C₁₀H₁₀Cl₄N₂Pt in #12, at 2 GPa by LDA → calculated band gap 0.68 eV
Bi₂MgEu in #139 by r2SCAN (remark: doubtful: the average over energy may be far from the value at the Fermi level itself, and can even change the other way) → density of states within about 0.2 eV of the Fermi level 1.863 states/eV per atom, spin polarisation near the Fermi level 95.10 %
VNbTi₂Si₄ in #47 by HSE06 (remark: doubtful: it includes the strain energy of another functional's geometry) → formation energy -0.50 eV/atom
V₃Ge in #223, on the lattice of V3Sn by rSCAN → density of states within about 0.2 eV of the Fermi level 1.508 states/eV per atom
ordered IrSbTe₀.₂₅S₀.₇₅ in #146 by HSE06 → calculated smallest direct gap 2.022 eV, median energy of the optical transitions 4.737 eV
Ag₂As₂S₇ in #12 by r2SCAN → density of states within about 0.4 eV of the Fermi level 0.562 states/eV per atom
Ag2Te2Se in C2/m, -4.5% biaxial strain in the (001) plane by r2SCAN → lattice constant a 6.940 Å, lattice constant b 3.967 Å, lattice constant c 9.487 Å, density 7.226 g/cm³, mean distance to the nearest neighbour 2.733 Å, shortest distance from Te to its first shell of neighbours 2.697 Å
C₁₄H₈O₂ in #14, at 1.5 GPa by rVV10 → volume 8.8 Å³/atom; vs experiment: C14H8O2 (P21/c) at ambient pressure: volume 9.87 Å³/atom (diffraction)
Pb₃Sn₂Se₂Te₃ in #166 by HSE06 → calculated band gap 0.47 eV
MnBr3 in R-3, spins ferromagnetic by rev-vdW-DF2 → volume 26.7 Å³/atom
MnBeS₂ in #122, at 3 GPa by r2SCAN → hole mass (harmonic mean over directions) 1.719 m_e, largest spin moment on one atom 4.236 μB, median energy of the optical transitions 6.795 eV
Pd₆SbTe₂ in #107 by PBEsol+DMFT → largest lasting moment of a d shell in the paramagnet 0.029 μB, largest instantaneous moment of a d shell 0.720 μB, mass enhancement of the quasiparticles 1.040